SnGe4SSe4 [Cm], neutral Se vacancy (site 4 of 4), 30-atom cell
functional: HSE
calculated max. energy gap near EF: 0.483 eV
calculated energy separation between the highest filled and lowest empty states: 0.483 eV

orthorhombic perovskite lanthanum scandium oxide
functional: r2SCAN50
calculated max. energy gap near EF: 9.557 eV
calculated energy separation between the highest filled and lowest empty states: 9.557 eV
measured: band gap 6.0 eV (onset of optical conductivity)